Computed values

We ran PBEsol on BiSbAs₂ (space group Pm, monoclinic) and found that its volume is 26.2 Å³ per atom. We ran SOGGA on LaB₂C (space group R3̄m, rhombohedral) and found that its volume is 12.5 Å³ per atom. We ran r²SCAN+SOC on alpha-tantalum hemicarbide and found that its volume is 13.8 Å³ per atom. As measured, it has a volume of 13.77 Å³/atom (293 K, diffraction). When Ba₂SrCa (space group F4̄3m, cubic) is calculated with r²SCAN+SOC, the volume is 56.2 Å³ per atom. When ZrCo6Si6 (space group P6/mmm) is calculated with PBEsol, the volume is 11.7 Å³ per atom. When KAuGa₂Te₄ (space group I4̄, tetragonal) is calculated with PBEsol, the volume is 31.7 Å³ per atom. When Ta₃NbCr₃ (space group P6̄m2, hexagonal) is calculated with PET-OMat-S (machine-learned potential), the volume is 15.6 Å³ per atom. We ran SevenNet-l3i5 (machine-learned potential) on VPd₆CuAu (space group Cm, monoclinic) and found that its volume is 15.1 Å³ per atom. We ran r2SCAN on MgHg₃S₄ (space group P4̄3m, cubic) and found that its volume is 25.2 Å³ per atom. When Ga₈AlInAs₂P₈ (space group C2, monoclinic) is calculated with MACE-MPA-0 (machine-learned potential), the volume is 22.0 Å³ per atom. We ran PET-OMat-S (machine-learned potential) on Fe₈Co₂Si (space group C2/m, monoclinic) and found that its volume is 11.3 Å³ per atom. We ran PBEsol on CaPt₂GaSi (space group P4/nmm, tetragonal) and found that its volume is 17.7 Å³ per atom. We ran r2SCAN on SrAg₂GaS₄ (space group I4̄2m, tetragonal) and found that its volume is 21.8 Å³ per atom. We ran HSE06 on Ta5VFeIr (space group Pmm2) and found that its volume is 15.9 Å³ per atom. We ran HSE06 on FrTl₂Cl₃ (space group I4/mmm, tetragonal) and found that its volume is 39.0 Å³ per atom. We ran GFN1-xTB (tight binding) on SnSi2N4 (space group P21/m) (remark: doubtful: it relaxed to a cell whose proportions differ from the given one's by over 8%) and found that its volume is 12.2 Å³ per atom.